## Br1 I3 Pb3 S1 (P2_1/m)
r2SCAN and r2SCAN+rVV10 results
εs: 22.4

## As1 Au1 Ca2 (Fm-3m)
r²SCAN results
εs: 49.6

## Pb1 S1 (I4/mmm)
r2SCAN and r2SCAN+rVV10 results
εs: 153.0
observed: Pb1 S1 (rock salt, Fm-3m): static permittivity 170 (300 K)

## Fe1 O8 Se2 Sr1 (P-1)
r2SCAN+U and HSE06 results
εs: 11.0

## rankinite (Ca3Si2O7)
r²SCAN results
εs: 9.0

## Ca1 F6 Rh1 (R-3)
PBEsol+U results
εs: 5.6

## LaP3O9·3H2O (P-6)
r²SCAN results
εs: 6.5

## Cr1 O8 P2 Sb1 (P2_1/m)
r2SCAN+U and HSE06 results
εs: 11.6

## Co1 Cs2 Se2 (Ibam)
r2SCAN+rVV10 and HSE06 results
εs: 7.3

## Na3 O4 Sb1 (P2/c)
r²SCAN results
εs: 10.0

## I1 Sb1 Te1 (C2/m)
r2SCAN and r2SCAN+rVV10 results
εs: 43.1

## Ag1 As1 O3 (C2/m)
r²SCAN results
εs: 10.7

## O7 P2 Sn1 Zn1 (P-1)
r²SCAN results
εs: 7.9

## Mo2 O7 Zn1 (P2_1)
r²SCAN results
εs: 8.2

## AgRhF4 (C2/c)
r²SCAN results
εs: 6.7

## Cu2 Hg1 S1 Se3 Si1 (Cm)
r²SCAN results
εs: 15.5

## O4 Sr1 Y2 (Cmcm)
r²SCAN results
εs: 18.0
observed: O4 Sr1 Y2 (Pnma): static permittivity 15.4 (polycrystal, microwave measurement at 11 GHz)

## 3R-WSe2
r2SCAN and r2SCAN+rVV10 results
εs: 11.8
observed: WSe2 (P63/mmc): static permittivity 16 (in the basal plane)

## H2 Na2 Ni3 O10 P2 (C2/m)
r2SCAN+U and HSE06 results
εs: 11.9

## Mg1 O6 W1 Zn2 (R3)
r²SCAN results
εs: 23.1

## F7 K2 Mn2 Rb1 (I4/mmm)
r2SCAN+U and HSE06 results
εs: 9.5

## PbTi2O5 (Pmmn)
r²SCAN results
εs: 30.5

## w-BN (P6_3mc)
r²SCAN results
εs: 6.9
observed: BN (hexagonal, P63/mmc): static permittivity 4.15 (ceramic, 298 K, hot-pressed, 100 Hz to 100 MHz)

## CsLi2BS3 (Pnma)
r²SCAN results
εs: 7.6

## Li2In2GeS6 (Cc)
r²SCAN results
εs: 9.0

## BaSrBiSbO6 (R3)
r²SCAN results
εs: 30.1

## Ba2 Cu1 O4 Sc1 (P4/mmm)
r²SCAN results
εs: 18.3

## Na6 P4 W1 (P6_3mc)
r²SCAN results
εs: 9.5

## Al4 O12 Sb2 Sr1 (I4/m)
r²SCAN results
εs: 12.7

## SnH5C2PO3 (Cc)
r2SCAN and r2SCAN+rVV10 results
εs: 5.8

## Cu1 Nd1 O2 (R-3m)
r²SCAN results
εs: 11.6

## La2MgMoO6 (P21/c)
r2SCAN+U and HSE06 results
εs: 23.4